Computed values

Calculations on orthorhombic AlB3N4 [Imm2] (at 4.5 GPa) with r²SCAN+D4 yield an atomic volume of 9.0 Å³/atom.
Calculations on C40 WSi2 (+1.5% biaxial strain in the (10-10) plane) with PBEsol yield an atomic volume of 13.7 Å³/atom. Experiment gives unstrained WSi2 (I4/mmm) a volume of 13.48 Å³/atom (diffraction).